Computed values

AgW2 (space group Fmmm), +0.75% uniaxial strain parallel to [100] by PET-OMAD-S (machine-learned potential) -> volume 16.0 Å³/atom
Co7Hf4Ge6 (space group Im-3m), -4.5% (001) biaxial strain by PBE -> volume 13.4 Å³/atom
Cs2GeCl6 (cesium hexachlorogermanate) (space group Fm-3m) by PBE -> volume 32.0 Å³/atom [experiment: volume = 29.56 Å³/atom (diffraction)]
MnSrNO2 (space group P4/mmm) by PBE -> volume 11.5 Å³/atom
ZrTaWN3 (space group P3m1), at 20 GPa by PBEsol -> volume 10.1 Å³/atom
zinc-blende GaSb (space group F-43m) by PBEsol -> volume 28.5 Å³/atom
GeSb2Se4 (space group I-4m2), external pressure of 1.5 GPa by PBEsol -> volume 24.8 Å³/atom
MnHg2Ga2 (space group Fmmm), -2.4% biaxial strain in the (001) plane by MACE-MPA-0 (machine-learned potential) (remark: not the ground state) -> volume 21.0 Å³/atom
SnInAu2Ni (space group P3m1) by PET-MAD-S 1.6 (machine-learned potential) -> volume 19.8 Å³/atom
SnCdCu2Te4 (space group I-42m) by r2SCAN -> volume 30.3 Å³/atom
La11Fe4In9 (space group Cmmm) by PBE -> volume 27.5 Å³/atom
Mg3H4O5 (space group P-3m1), +1.6% uniaxial strain parallel to [1-100] by PBE+D3(BJ) -> volume 8.3 Å³/atom
Al4PAs2Sb (space group Pmm2), +0.5% uniaxial strain parallel to [001] by PBEsol -> volume 23.8 Å³/atom
TaCo (space group P-6m2) by PBEsol -> volume 14.1 Å³/atom
CuAl (space group P-1) by EAM (force field) -> volume 13.4 Å³/atom [experiment: CuAl (C2/m): volume = 14.03 Å³/atom (diffraction)]
SnCSi6 (space group R3m) by GFN1-xTB (tight binding) -> volume 19.8 Å³/atom
Co6TiZnC2 (space group P4/mmm) by PBEsol -> volume 10.2 Å³/atom
WTiO5 (space group I4mm) by vdW-DF-cx -> volume 17.5 Å³/atom
HgMgSe2 (space group R3m), external pressure of 4.5 GPa by CHGNet 0.3.0 (machine-learned potential) (remark: doubtful: it relaxed to a cell whose proportions differ from the given one's by over 8%) -> volume 26.3 Å³/atom
W (tungsten) by revPBE -> volume 16.3 Å³/atom [experiment: volume = 15.85 Å³/atom (diffraction)]
Nb4TiC2N3 (space group R-3m) by PET-OMAD-S (machine-learned potential) -> volume 10.5 Å³/atom
BiSc2LaO6 (space group R32) by MACE-MPA-0 (machine-learned potential) -> volume 13.6 Å³/atom
sinoite (disilicon dinitride oxide) by PBEsol -> volume 12.0 Å³/atom [experiment: volume = 11.81 Å³/atom (diffraction)]
SnCo (space group P6_3/mmc) by CHGNet 0.3.0 (machine-learned potential) -> volume 16.9 Å³/atom